{"compound": "NbSSe", "space_group": "R3m, rhombohedral", "system": "freestanding sheet, 2 monolayers", "method": "WC", "calculated band gap [eV]": 0.00}
{"compound": "lithium indium oxide (LiInO2)", "space_group": "R-3m, rhombohedral", "method": "DFT (r2SCAN)", "calculated band gap [eV]": 3.01, "measured": "LiInO2 (I41/amd): optical gap = 4.0 eV (from a Tauc plot, at an unstated temperature, by diffuse reflectance, on a powder)"}
{"compound": "HfN", "space_group": "P-6m2", "method": "MS2", "calculated band gap [eV]": 0.00, "measured": "HfN (Fm-3m): band gap = 0 eV (a metal, no gap)"}
{"compound": "periclase (magnesia)", "method": "HSE06@PBE", "calculated band gap [eV]": 6.19, "measured": "band gap = 7.7 eV (rock salt)"}
{"compound": "In3Ag2", "space_group": "P-3m1, trigonal", "system": "(0001) face, t_film = 17.5 Å", "method": "DFT (LDA)", "calculated band gap [eV]": 0.00}
{"compound": "2H-tungsten telluride", "system": "freestanding sheet, 1L nanosheet", "method": "HSE06@PBE", "calculated band gap [eV]": 1.51, "measured": "WTe2 (1T' monolayer, Pmn21): band gap = 0.06 eV (monolayer, film, doped, ARPES)"}
{"compound": "BiS2", "space_group": "C2/m", "system": "(001) surface, 13.2 Å film", "method": "DFT (PBE)", "calculated band gap [eV]": 1.20, "measured": "bulk BiS2 (C2/m): optical gap = 1.1 eV (at an unstated temperature, by UV-Vis-NIR spectroscopy)"}
{"compound": "PdPtSe4", "space_group": "P21/c, monoclinic", "system": "(010) face, t_film = 5.9 Å", "method": "HSE06@PBE", "calculated band gap [eV]": 1.64}